Calculated properties

Crystal	Symmetry	Case	Method	Result	experiment
Al2InP3	P6322	(10-10)-plane biaxial strain: -3.6%, cell clamped out of plane	DFT-HSE06	mean density of states in a window of roughly ±0.4 eV centred on EF 0.202 states/eV per atom; E_strained − E_unstrained 38.87 meV per atom; mean biaxial stress (tension positive) -10.71 GPa	-
Ca4H6BrCl	C2/m	+1.5% biaxial strain in the (010) plane, other dimensions held	SevenNet-0 (machine-learned potential)	E_strained − E_unstrained 1.861 meV per atom; mean biaxial stress (tension positive) 1.297 GPa	-
AuAlO2	Pna21	-	DFT-r2SCAN	harmonic mean of the directional hole effective masses 1.890 m_e	-
Y2GeO5 (yttrium oxyorthogermanate)	Cmc21	-1% (001) biaxial strain	DFT-PBEsol	average volume per atom 13 Å^3/atom	unstrained Y2GeO5 (C2/c): volume = 14.09 Å³/atom (300 K, diffraction)
Cu2TiSTe2	C2/m	-	DFT-r2SCAN	theoretical E_gap 0.2 eV	-
MgSc2Ir	Fm-3m	-	DFT-PBEsol	theoretical E_gap 0.0 eV	-
V2ZnN	P63/mmc	lattice fixed to that of Ti2ZnN	HSE12s	mean density of states in a window of roughly ±0.2 eV centred on EF 0.510 states/eV per atom	-
wurtzite-kesterite CZSiS	-	uniaxial strain ε = +2% along [100]	DFT (LDA)	E_strained − E_unstrained 3.458 meV per atom; tension-positive uniaxial stress 3.235 GPa	-